Simulation summary

Task: estimate the DFT-HSE06 result for TiSiO4 (Pmmm) (-1% biaxial strain in the (001) plane).
Answer: calculated minimum direct band gap 2.913 eV

Task: estimate the DFT-r2SCAN result for Bi2 K2 Rb2 Zn1 (R-3m, #166).
Answer: bulk modulus B 12 GPa

Task: estimate the MACE-MPA-0 (machine-learned potential) result for Ga1 O4 Os1 (P2<sub>1</sub>/c, #14).
Answer: bulk modulus B 172 GPa

Task: estimate the HSE06+D3 result for Rn (Fm-3m).
Answer: ρ 4.776 g/cc, mean nearest-neighbor separation 4.779 angstrom, unit cell dimension a 6.759 angstrom and Rn-site bond length averaged over the 12 nearest neighbours 4.779 angstrom

Q: What does HSE03 give for W2MoS6 (P-6m2)?
A: The calculated E<sub>gap</sub> is 1.3 eV.

Task: estimate the DFT-r2SCAN result for Co6 Fe1 Ga4 Mn1 (I4/mmm, #139) (remark: doubtful).
Answer: net spin moment 0.8 Bohr magnetons per atom

Q: What does HSE12s give for Bi1 O4 Sb1 (Cmmm, #65)?
A: The calculated E<sub>gap</sub> is 2.1 eV.

Task: estimate the DFT-HSE06 result for wolframite-type ScTaO<sub>4</sub> ([010] axis strained uniaxially by +1.2%).
Answer: unit cell dimension a 4.778 angstrom, b-axis length 5.767 angstrom, unit-cell edge length c 5.108 angstrom, ρ 6.841 g/cc, mean nearest-neighbor separation 1.953 angstrom and shortest Ta–neighbor distance in the first coordination shell 1.892 angstrom

Task: estimate the DFT-HSE06 result for cubic SrTiO3 (Pm-3m) (+3% shear strain between [001] and [110]).
Answer: calculated E<sub>gap</sub> 3.2 eV
In experiments on unstrained SrTiO3 (Pm-3m), the band gap is 3.2 eV (powder, photoelectrochemical photocurrent spectrum).

Q: What does PET-OMat-S (machine-learned potential) give for Pd1 Ru3 Zr8 (P4/mmm, #123)?
A: The isotropic shear modulus μ (Hill approximation) is 53.28 GPa, the polycrystalline Young's modulus (Hill) is 140.4 GPa, the single-crystal elastic constant C11 is 235.7 GPa, the single-crystal elastic constant C12 is 78.27 GPa, the single-crystal elastic constant C13 is 92.05 GPa and the single-crystal elastic constant C33 is 168.3 GPa.

Task: estimate the DFT-PBEsol result for Fe3 Ni4 Pt1 (Pmmm, #47) ([100] axis strained uniaxially by +0.5%).
Answer: mean density of states in a window of roughly ±0.2 eV centred on E<sub>F</sub> 0.880 states/eV per atom, spin polarization ratio near the Fermi energy -58.36 %, largest on-site spin moment 2.836 Bohr magnetons, E<sub>strained</sub> − E<sub>unstrained</sub> 0.229 meV per atom and applied uniaxial stress (σ > 0 for tension) 1.492 GPa

Task: estimate the HSE06+D3 result for GeBr4 (C2/c) (at 8 GPa).
Answer: CBM effective mass 0.97 m0

Task: estimate the rVV10 result for C8H18N4O6 (P21/c) (at 1 GPa).
Answer: calculated E<sub>gap</sub> 3.4 eV

Task: estimate the MACE-MPA-0 (machine-learned potential) result for Fe1 Mn2 Pt3 (P3m1, #156) (remark: not the ground state; without LO-TO splitting).
Answer: highest phonon wavenumber at q = 0 (without LO–TO splitting) 244 cm^-1

Q: What does DFT-PBEsol give for KMnSb (P4/nmm) (remark: doubtful)?
A: The CBM effective mass is 1.75 m0.

Q: What does DFT-PBEsol give for Fe1 Se3 U1 (Cmcm, #63)?
A: The unit cell dimension a is 3.813 angstrom, the b-axis length is 10.61 angstrom, the unit-cell edge length c is 9.030 angstrom, the ρ is 9.652 g/cc and the mean nearest-neighbor separation is 2.501 angstrom.

Q: What does PBEsol+SOC give for Al3 Co1 Cu3 Pt1 (P4mm, #99) (in the unit cell of CoPtNi<sub>3</sub>Al<sub>3</sub>)?
A: The mean density of states in a window of roughly ±0.2 eV centred on E<sub>F</sub> is 0.322 states/eV per atom, the largest on-site spin moment is 0.376 Bohr magnetons and the largest magnitude of the atomic orbital moment μ<sub>L</sub> is 0.018 Bohr magnetons.

Q: What does DFT-PBEsol give for Ga3Al2N4Sb (Cm)?
A: The mean density of states in a window of roughly ±0.2 eV centred on E<sub>F</sub> is 0.157 states/eV per atom.

Task: estimate the mBEEF result for Ba1 Cu2 Pt3 (P6/mmm, #191) ([0001] axis strained uniaxially by +1.2%).
Answer: mean density of states in a window of roughly ±0.2 eV centred on E<sub>F</sub> 0.463 states/eV per atom

Task: estimate the r2SCAN+rVV10 result for Ge4 S3 Sn1 Te2 (R3m, #160).
Answer: direction-averaged hole mass m<sub>h</sub> (harmonic mean) 0.268 m0

Task: estimate the rev-vdW-DF2 result for orthorhombic GeSe (+3% (001) biaxial strain).
Answer: average volume per atom 24 Å³ per atom
Experiment gives unstrained GeSe (Pnma) a volume of 22.91 Å³/atom (diffraction).

Task: estimate the r2SCAN+D3(BJ) result for TaS2 (R-3m) (at 1.5 GPa).
Answer: unit cell dimension a 3.346 angstrom, unit-cell edge length c 35.12 angstrom, ρ 7.172 g/cc, mean nearest-neighbor separation 2.459 angstrom, shortest Ta–neighbor distance in the first coordination shell 2.458 angstrom and largest Ta–ligand distance in the first coordination shell 2.459 angstrom
Experimentally, TaS2 (delta, R-3m) at ambient pressure has a = 3.34, c = 35.94 Å. Experimentally, TaS2 (β, hexagonal) at ambient pressure has a density of 7.05 g/cm³.

Q: What does MACE-MPA-0 (machine-learned potential) give for Cd1 Cu7 O8 (P3m1, #156)?
A: The bulk modulus B is 120 GPa.

Q: What does M05-2X give for ordered Cd<sub>0.5</sub>Zn<sub>0.5</sub>Te (Pna2<sub>1</sub>, #33)?
A: The calculated minimum direct band gap is 4.339 eV.